Computed values

1. NbAs [R3m]: GGA-PBEsol volume 17 Å³ per atom [expt.: NbAs (I41md): volume = 17.39 Å³/atom (diffraction)]
2. RbTaF6 [Fm-3m], +2% strain along the [001] axis, no transverse cell relaxation: r²SCAN+D3(BJ)-ATM mean electronic relative permittivity 1.651, long-wavelength refractive index (mean over directions) 1.285, birefringence (extraordinary less ordinary index) -0.002